1. NbSiAs (space group P4/nmm), biaxial ε<sub>∥</sub> = -3%, (110) plane: HSE03 V/N 15.2 Å3/atom [expt.: unstrained NbSiAs (P4/nmm): volume = 16.04 Å³/atom (diffraction)]
2. Ta7Ir (space group Pm-3): DFT-r2SCAN V/N 17.6 Å3/atom
3. Ni<sub>2</sub>ZrSi<sub>2</sub> (space group I4/mmm), under 2.5 GPa pressure: WC V/N 13.4 Å3/atom [expt.: Ni2ZrSi2 (I4/mmm) at ambient pressure: volume = 13.61 Å³/atom (diffraction)]
4. LiFeBa<sub>2</sub> (space group R3m): DFT-PBEsol V/N 35.7 Å3/atom
5. MoNb<sub>4</sub>Ta (space group Cmmm), +2% uniaxial deformation along [100]: PET-OMAD-S (machine-learned potential) V/N 17.2 Å3/atom
6. ordered Si<sub>0.2</sub>Ge<sub>0.8</sub> (space group R3m): GFN1-xTB (tight binding) V/N 23.8 Å3/atom
7. BaTiAs2 (space group P63/mmc): HISS V/N 24.4 Å3/atom
8. MoW<sub>2</sub>TiSi<sub>8</sub> (space group Pmmm): PET-OMat-S (machine-learned potential) V/N 13.7 Å3/atom
9. CoTeI (space group Pmmn), under 3 GPa pressure: vdW-DF2 V/N 27.1 Å3/atom
10. In<sub>4</sub>ZnAs<sub>4</sub>Se (space group R3m): DFT-r2SCAN V/N 27.5 Å3/atom
11. SrCO3 (space group R3m), -1.5% uniaxial strain along [0001]: DFT (LDA) V/N 11.8 Å3/atom [expt.: unstrained SrCO3 (Pnma): volume = 12.76 Å³/atom (diffraction)]
12. SrNiAgZn2 (space group Cmcm): DFT-HSE06 V/N 20.4 Å3/atom
13. SrAgSCl (space group P4/nmm): PET-OMAD-S (machine-learned potential) V/N 21.9 Å3/atom
14. TaSn<sub>2</sub>Se<sub>4</sub>Te<sub>2</sub> (space group C2/m), biaxial ε<sub>∥</sub> = +0.5%, (001) plane: DFT (LDA) V/N 25.6 Å3/atom
15. WNb (space group Cmme): PET-OMat-S (machine-learned potential) V/N 17.1 Å3/atom
16. emplectite (BiCuS<sub>2</sub>): PET-OMat-S+D3(BJ) (machine-learned potential) V/N 21.3 Å3/atom [expt.: volume = 21.85 Å³/atom (diffraction)]
17. Ag2Ga2STe3 (space group C2), at 1.5 GPa: DFT-PBEsol V/N 26.6 Å3/atom
18. SnIn<sub>2</sub>I<sub>4</sub> (space group C2/m), under 1 GPa pressure: DFT-r2SCAN V/N 38.1 Å3/atom
19. Ag<sub>3</sub>Sb (space group Pmmn), biaxial ε<sub>∥</sub> = +0.75%, (010) plane: DFT-PBEsol V/N 18.8 Å3/atom [expt.: unstrained Ag3Sb (Pmmn): volume = 19.03 Å³/atom (diffraction)]
20. YScCSe (space group P63mc): DFT (LDA) V/N 17.2 Å3/atom
21. Cu2MnSbS4 (space group I-42m): rMS-RPBEl V/N 21.2 Å3/atom
22. ZnNa<sub>4</sub>As<sub>2</sub> (space group R-3m): DFT-HSE06 V/N 27.2 Å3/atom
23. InNi<sub>2</sub>Nb (space group P4/mmm): SCAN V/N 15.0 Å3/atom
24. AlSbO<sub>2</sub> (space group C2/m): DFT-HSE06 V/N 12.7 Å3/atom
25. GeSi<sub>10</sub>C (space group P3m1): r2SCAN+SOC V/N 18.7 Å3/atom
26. SiSSe (space group C2/m), under 4 GPa pressure: DFT (LDA) (remark: doubtful: it relaxed to a cell whose proportions differ from the given one's by over 8%) V/N 21.0 Å3/atom
27. RbTlBa2Br6 (space group R3): WC V/N 42.5 Å3/atom
28. Au<sub>2</sub>ScMgSi<sub>2</sub> (space group P-6m2): OFR2 V/N 17.2 Å3/atom
29. CuGePTe (space group R3m): DFT-HSE06 V/N 23.1 Å3/atom
30. SnGe4Si (space group Imm2), at 1.5 GPa: DFT-HSE06 V/N 23.8 Å3/atom
31. PtY<sub>2</sub>Te (space group R3m): rev-vdW-DF2 V/N 27.3 Å3/atom
32. Cr2MoMn (space group R-3m): DFT-r2SCAN (remark: doubtful) V/N 13.5 Å3/atom